{"formula": "orthorhombic RbNb₂O₅", "sg": "Cmmm", "case": "under biaxial strain of -2.25% in the (001) plane", "xc": "GGA-PBEsol", "theoretical energy gap [eV]": 0.00}
{"formula": "orthorhombic In₂GaSb₃", "sg": "Imm2", "xc": "LDA", "K0 [GPa]": 49}
{"formula": "monoclinic TaTi₂N₃", "sg": "Cm", "xc": "GGA-PBEsol", "V/N [Å3/atom]": 9.9}
{"formula": "Y3Ni13B2", "sg": "P6/mmm", "xc": "GGA-PBE", "net magnetization [μB/atom]": 0.08, "experiment": "Y3Ni13B2 (phase not stated): saturation moment per atom = 0.0139 μB (5 K, in 5 T, weak ferromagnetism)"}
{"formula": "Sn2GeSi", "sg": "Pmm2", "case": "+2% biaxial strain in the (001) plane, other dimensions held", "xc": "LDA", "remark": "without LO-TO splitting", "highest Γ-point phonon frequency [cm-1]": 326}
{"formula": "LaAgV2O6", "sg": "P4/mmm", "case": "at 8 GPa", "xc": "GGA-PBE", "remark": "doubtful", "density of states within about 0.2 eV of the Fermi energy [states/eV per atom]": 0.268, "spin polarization near EF [%]": 66.38, "maximum spin magnetic moment on a single atom [μ_B]": 0.704}
{"formula": "2H-SiC", "sg": "P63mc", "case": "+2.4% uniaxial strain along [1-100], other dimensions held", "xc": "EDIP (force field)", "strain energy per atom [meV per atom]": 7.881, "longitudinal stress in uniaxial tension (+) or compression (−) [GPa]": 10.05}
{"formula": "trigonal W₃NbS₇Se", "sg": "P3m1", "case": "under biaxial strain of -1% in the (0001) plane", "xc": "r²SCAN+D3(BJ)", "lattice strain perpendicular to the (0001) planes [%]": 0.350}
{"formula": "HfZrN2", "sg": "C2/m", "xc": "GGA-PBE", "ΔHf [eV/atom]": -1.76}
{"formula": "orthorhombic LuHfNO₂", "sg": "Pmma", "xc": "HSE06@PBE", "theoretical energy gap [eV]": 2.13}
{"formula": "RbLaMnO3", "sg": "Imm2", "case": "at 2 GPa", "xc": "PET-OMat-S (machine-learned potential)", "remark": "doubtful: it relaxed to a cell whose proportions differ from the given one's by over 8%", "V/N [Å3/atom]": 16.4}
{"formula": "hexagonal NbRuN₂", "sg": "P6̄", "case": "P = 4.5 GPa", "xc": "GGA-PBEsol", "a [Å]": 5.089, "unit cell dimension c [Å]": 5.686, "density [g/cm³]": 8.673, "mean nearest-neighbour distance [Å]": 2.005, "shortest Nb–neighbor distance in the first coordination shell [Å]": 2.119, "maximum first-shell bond length around niobium [Å]": 2.144}
{"formula": "tetragonal calcium difluoride (CaF₂)", "sg": "P4/mmm", "xc": "r²SCAN", "density [g/cm³]": 3.162, "mean nearest-neighbour distance [Å]": 2.380, "a [Å]": 3.704, "unit cell dimension c [Å]": 2.988, "shortest distance between calcium and a neighbouring atom [Å]": 2.380, "experiment": "CaF2 (cubic, Fm-3m): density = 3.18 g/cm³ (293 K)"}
{"formula": "tetragonal MgLa₆Al", "sg": "P4/mmm", "case": "+2% [001] uniaxial strain", "xc": "GGA-PBEsol", "mean ε_trans [%]": -0.610}
{"formula": "rhombohedral Cd₂AsCl", "sg": "R3̄m", "xc": "GGA-PBE", "minimum optical phonon frequency ω_min at the Γ point (imaginary modes negative) [cm-1]": -40.15}
{"formula": "ZnBiSbTe4", "case": "sheet", "xc": "LDA", "ionization potential [eV]": 4.97}
{"formula": "tetragonal Au₅HCl₄", "sg": "I4/mmm", "case": "P = 1.5 GPa", "xc": "rVV10", "V/N [Å3/atom]": 22.9}
{"formula": "tetragonal NaMnAs", "sg": "P4/nmm", "case": "under biaxial strain of +2.4% in the (110) plane", "xc": "TASK", "net magnetization [μB/atom]": 0.00}
{"formula": "trigonal Cu₂GaAlO₄", "sg": "P3̄m1", "xc": "rSCAN", "theoretical Eg (direct) [eV]": 2.525}
{"formula": "triclinic BaFe₂P₂O₈", "sg": "P1̄", "case": "+0.8% [010] uniaxial strain", "xc": "SevenNet-l3i5 (machine-learned potential)", "V/N [Å3/atom]": 13.0}
{"formula": "rhombohedral KNa₆VO₆", "sg": "R3̄m", "xc": "PBE+U", "a [Å]": 9.306, "unit cell dimension c [Å]": 7.680}
{"formula": "rhombohedral GaAlN₂", "sg": "R3m", "case": "P = 0.5 GPa", "xc": "GGA-PBE", "theoretical energy gap [eV]": 2.56}
{"formula": "monoclinic Y₂GeSiO₇", "sg": "Cm", "case": "under biaxial strain of -1% in the (010) plane", "xc": "GGA-PBE", "remark": "doubtful", "mh* (harmonic average over directions) [m₀]": 3.247}
{"formula": "monoclinic zinc pyroarsenate (Zn₂As₂O₇)", "sg": "C2/m", "xc": "r²SCAN", "V/N [Å3/atom]": 11.9, "experiment": "Zn2As2O7 (C2/c): volume = 12.13 Å³/atom (240 K, diffraction)"}
{"formula": "tetragonal PtCu₂O₄", "sg": "I4₁/a", "xc": "LDA", "density of states within about 0.4 eV of the Fermi energy [states/eV per atom]": 0.494}
{"formula": "VZn2Ge", "sg": "P4/mmm", "xc": "GGA-PBEsol", "a [Å]": 3.724, "unit cell dimension c [Å]": 3.970, "density [g/cm³]": 7.672, "mean nearest-neighbour distance [Å]": 2.633}
{"formula": "rhombohedral RhCo", "sg": "R3̄m", "xc": "r²SCAN", "density of states within about 0.4 eV of the Fermi energy [states/eV per atom]": 1.230, "maximum spin magnetic moment on a single atom [μ_B]": 2.064}
{"formula": "trigonal Mn₃PtAu₂Sb₃", "sg": "P3m1", "case": "at the lattice parameters of Mn₃PtNi₂Sb₃", "xc": "r²SCAN", "density of states within about 0.2 eV of the Fermi energy [states/eV per atom]": 0.242, "spin polarization near EF [%]": 9.11, "maximum spin magnetic moment on a single atom [μ_B]": 4.079}
{"formula": "tetragonal ZrTi₄N₅", "sg": "I4/m", "case": "-3% [100] uniaxial strain", "xc": "MACE-MPA-0 (machine-learned potential)", "strain energy per atom [meV per atom]": 12.40, "longitudinal stress in uniaxial tension (+) or compression (−) [GPa]": -13.40}
{"formula": "cubic CsO₄Cl", "sg": "F4̄3m", "xc": "GW (G0W0 from PBE)", "theoretical energy gap [eV]": 8.54}
{"formula": "WMo4As4P", "sg": "Cm", "case": "+2.4% biaxial strain in the (001) plane", "xc": "GGA-PBEsol", "V/N [Å3/atom]": 16.0}
{"formula": "trigonal AlSb₂PTe₅", "sg": "P3̄m1", "case": "P3̄m1-type order, 33% pairs of dissimilar atoms", "xc": "MACE-MPA-0 (machine-learned potential)", "remark": "doubtful: it includes the strain energy of another functional's geometry", "configurational energy (P3m1 ordering taken as zero) [meV per atom]": 0.082}